Computed values

ordered CaAuAs0.5P0.5 (P3m1) (+3.6% shear, axes [0001] and [11-20]) was studied in DFT-r2SCAN (remark: doubtful; without LO-TO splitting), where its maximum zone-center phonon frequency (no LO-TO splitting) equals 224 cm⁻¹.
alpha-SnS (Pnma) ((100) biaxial strain, ε = +1%) was studied in DFT-HSE06, where its calculated lowest direct bandgap equals 1.800 eV. In the lab, unstrained SnS (orthorhombic alpha, Pnma) shows a smallest direct gap of 1.5 eV.